Calculated properties

At the rVV10 level, monoclinic PtPdSe4 in No. 12 (+1.5% biaxial strain parallel to (100)) shows a volume per atom of 21.6 Å3/atom.

According to mBEEF, rhombohedral Y2Si in No. 166 has a volume per atom of 30.6 Å3/atom.

According to HSE06 hybrid DFT, tetragonal BeZnS2 in No. 122 has a calculated band gap of 4.17 eV.

At the DFT (PBEsol) level, tetragonal Nb2IrRh in No. 123 shows a D(E) averaged from about 0.2 eV below to about 0.2 eV above EF of 0.780 states/eV per atom, a Fermi-surface average of vF of 5.237 10⁵ m/s, an isotropic shear modulus μ (Hill approximation) of 100.6 GPa, a VRH Young's modulus of 267.4 GPa, an elastic constant C11 of 429.4 GPa and an elastic constant C12 of 141.4 GPa.

According to r2SCAN meta-GGA, MgCu2SnSe4 in P-42m (remark: without LO-TO splitting) has a highest optical phonon frequency at Γ of 305 cm^-1.

At the r2SCAN meta-GGA level, Nb4AsP3 in Pmm2 (-4.5% biaxial strain in the (001) plane, other dimensions held) shows a calculated band gap of 0.00 eV.

According to optB88-vdW, half-Heusler titanium cobalt antimonide in No. 216 (uniaxial strain ε = -1% along [110]) has a volume per atom of 16.9 Å3/atom.

At the DFT (PBEsol) level, Au2Ga2Te3Se in C2 (-3.6% biaxial strain in the (001) plane, other dimensions held) shows a strain energy of 31.25 meV atom⁻¹ and a mean in-plane stress σ∥ (positive = tensile) of -5.364 GPa.

At the PET-OMat-S (machine-learned potential) level, Ti3Ru2PtFe3Al3 in Imm2 shows a ΔEf of -0.68 eV/atom.

According to HSE06 hybrid DFT, rhombohedral Cu2AlGa3O8 in No. 166 has a volume per atom of 10.1 Å3/atom.

According to Stillinger-Weber (force field), trigonal HgZn5S6 in No. 156 has a bulk modulus B of 78 GPa.

According to PET-MAD-S 1.6 (machine-learned potential), Sc2TeS in R3m (remark: without LO-TO splitting) has a highest optical phonon frequency at Γ of 319 cm^-1.

According to DFT (PBEsol), tetragonal InGaB2N4 in No. 121 (uniaxial [001] strain of +1.6%, laterally clamped) has a calculated min. direct gap of 1.790 eV.

According to DFT-LDA, tetragonal BaMgAu in No. 129 has a calculated band gap of 0.00 eV.

At the SevenNet-0 (machine-learned potential) level, tetragonal Ti4NbCo5 in No. 123 (at 4.5 gigapascals) shows a volume per atom of 13.1 Å3/atom.

At the r2SCAN meta-GGA level, rhombohedral Cs3AuSeS in No. 161 (remark: without LO-TO splitting) shows a highest optical phonon frequency at Γ of 330 cm^-1.

According to HSE06 hybrid DFT, tetragonal Pt2Ni2GeSi in No. 99 has a D(E) averaged from about 0.2 eV below to about 0.2 eV above EF of 0.095 states/eV per atom.

According to r²SCAN+rVV10, tetragonal PoGa2S4 in No. 87 (+3.6% biaxial strain parallel to (001)) has a strain energy of 8.173 meV atom⁻¹ and a mean in-plane stress σ∥ (positive = tensile) of 1.393 GPa.

According to HSE06+D3(BJ), Mg2Al2Se3Te2 in P-3m1 has a calculated min. direct gap of 2.886 eV and a hole effective mass (harmonic mean over directions) of 0.637 m0.

According to PET-MAD-S 1.6+D3(BJ) (machine-learned potential), trigonal Bi4As2Se3 in No. 164 (remark: without LO-TO splitting) has a highest optical phonon frequency at Γ of 176 cm^-1.

At the HSE06 hybrid DFT level, orthorhombic Zr2V2C3Si in No. 44 (in the Zr2Ta2C3Si lattice) shows a D(E) averaged from about 0.2 eV below to about 0.2 eV above EF of 0.347 states/eV per atom.

According to DFT (PBEsol), rhombohedral Al5PSb4 in No. 160 (at 4.5 gigapascals) has a volume per atom of 25.7 Å3/atom.

According to r2SCAN meta-GGA, tetragonal zirconium monosulfide in No. 129 has a volume per atom of 18.0 Å3/atom. As measured, it has a volume of 19.88 Å³/atom (diffraction).

At the DFT (PBEsol) level, rhombohedral CsBiTe2 in No. 160 shows an elastic constant C33 of 48.66 GPa, an elastic constant C44 of 16.92 GPa, a polycrystalline Poisson's ratio ν (Hill average) of 0.281, a longitudinal sound velocity vl (polycrystalline) of 2.698 km s⁻¹, a polycrystalline transverse sound velocity of 1.489 km s⁻¹ and a Debye temperature (elastic) of 144.7 K.

At the HSE12 level, cubic AcSCl in No. 216 (+1% biaxial strain parallel to (111)) shows a volume per atom of 29.2 Å3/atom.

At the HSE06 hybrid DFT level, hexagonal dicobalt silicide in No. 189 shows a total magnetic moment per atom of 0.73 μ_B/atom.

At the DFT (PBEsol) level, rhombohedral SrC6 in No. 166 shows a volume per atom of 11.3 Å3/atom.

At the HSE06 hybrid DFT level, tetragonal Zn2CdHgS4 in No. 111 shows a density of 5.236 g/cm3, a mean nearest-neighbor separation of 2.412 Å, a cell length a of 5.630 Å, a lattice parameter c of 5.724 Å, an average nearest-neighbor distance around Cd (CN = 4) of 2.531 Å and an average nearest-neighbor distance around Zn (CN = 4) of 2.369 Å.

According to HSE06 hybrid DFT, monoclinic KRbAl2Te4 in No. 10 has a calculated band gap of 2.46 eV.

At the DFT (PBEsol) level, orthorhombic Ta5V in No. 65 shows a volume per atom of 16.9 Å3/atom.

At the DFT (PBEsol) level, MgCd2ZnSO3 in Pm (-0.8% uniaxial strain along [010]) shows a volume per atom of 15.6 Å3/atom.

According to HSE06 hybrid DFT, orthorhombic boron nitride in No. 42 has a calculated band gap of 4.69 eV. As measured, BN (phase not stated) has a band gap of 5.9 eV (298 K).